Computed values

When GaCuO2 (#63) is calculated with GW (G₀W₀@PBEsol), the calculated energy band gap is 2.13 eV. Experiment gives GaCuO2 (Pna21) a band gap of 1.47 eV (powder, diffuse reflectance absorption edge).
When a (1 1 0)-oriented Zr4CoAg surface (#123) (9.0 Å thick film) is calculated with HSE12s, the calculated energy band gap is 0.00 eV.
When the (001) surface of RbAu2PSe4 (I222) (13.1 Å film) is calculated with hybrid DFT (HSE06), the calculated energy band gap is 2.59 eV.
When Ba4Mg4SiGe3 (#6) is calculated with DFT (r2SCAN), the calculated energy band gap is 0.28 eV.
When a (0 0 1)-oriented Ru5PdGa6 surface (#71) (6.4 Å thick film) is calculated with hybrid DFT (HSE06), the calculated energy band gap is 0.00 eV.
When a (1 0 0)-oriented BeZn3S4 surface (#121) (13.1 Å thick film) is calculated with DFT (LDA), the calculated energy band gap is 1.21 eV.
When a (0 1 0)-oriented Sc2IrCoGa4 surface (#38) (10.2 Å thick film) is calculated with hybrid DFT (HSE06), the calculated energy band gap is 0.00 eV.
When the (0001) surface of Fe4Co (P-3m1) (19.2 Å film) is calculated with HSE12, the calculated energy band gap is 0.00 eV.
We ran DFT (r2SCAN) on a slab model of the (001) surface of Ag4Cu (thickness ≈ 11 Å, indexed as {103} in the underlying tetragonal cell) and found that its calculated energy band gap is 0.00 eV.
When a 2D form of HfSeTe (#6) (2L) is calculated with rVV10, the calculated energy band gap is 0.00 eV.
We ran DFT-PBEsol on a (1 1 0)-oriented AuCu2Zn surface (#47) (17.4 Å thick film) and found that its calculated energy band gap is 0.00 eV.
When Sr2RhAuN (#123) is calculated with hybrid DFT (HSE06), the calculated energy band gap is 0.00 eV.
When Mn4ZnGaC2 (P-6m2) is calculated with PBEsol+DMFT, the calculated energy band gap is 0.00 eV.
When a slab model of the (110) surface of Mg3Ir2Ag (ca. 11 Å thick, in the ordered crystal's own setting) is calculated with HISS, the calculated energy band gap is 0.00 eV.
When SrCd2As2 (#164) is calculated with hybrid DFT (HSE06), the calculated energy band gap is 0.90 eV.
When a (1 1 0)-oriented RuPt surface (#123) (7.6 Å thick film) is calculated with r²SCAN+rVV10, the calculated energy band gap is 0.00 eV.
We ran hybrid DFT (HSE06) on a slab model of the (100) surface of HfTi2Al2 (ca. 7 Å thick, in the ordered crystal's own setting) and found that its calculated energy band gap is 0.00 eV.
When a (1 1 0) slab of alpha-sodium trioxovanadate(V) (#15) (13.8 Å thick film) is calculated with HISS, the calculated energy band gap is 5.29 eV. When bulk NaVO3 (C2/c) is measured, the band gap is 3.1 eV (powder, 295 K, diffuse reflectance).
When the (110) surface of PtCu (Pmc21) (11.4 Å film) is calculated with DFT-PBEsol, the calculated energy band gap is 0.00 eV.
When a (10-10)-oriented TaNiSi surface (#189) (10.6 Å thick film) is calculated with hybrid DFT (HSE06), the calculated energy band gap is 0.00 eV.
When the (010) surface of ZrGe (Cmcm) (15.1 Å film) is calculated with hybrid DFT (HSE06), the calculated energy band gap is 0.00 eV. As measured, bulk ZrGe (Pnma) has a band gap of 0 eV (metallic, no gap).
When a (1 0 0)-oriented IrGeSe surface (#4) (11.2 Å thick film) is calculated with OFR2, the calculated energy band gap is 0.00 eV.
When a (1 1 0)-oriented Cu8Ge surface (#139) (10.7 Å thick film) is calculated with hybrid DFT (HSE06), the calculated energy band gap is 0.00 eV.
We ran hybrid DFT (HSE06) on CuCd2AlS4 (#82) and found that its calculated energy band gap is 2.27 eV.